As measured, LaNi5 (P6/mmm) has a formation enthalpy of -158.9 kJ/mol (298 K).
Q: What does r2SCAN give for CaCu5-type LaNi5 (P6/mmm)?
A: The formation energy is -0.23 eV/atom.

Measurements on NaNO2 (Imm2) find a highest zone-centre phonon of 1327 cm⁻¹ (powder, Raman).
Q: What does vdW-DF3-opt2 give for ferroelectric NaNO2 (remark: without LO-TO splitting)?
A: The highest zone-center phonon frequency is 1312 cm-1.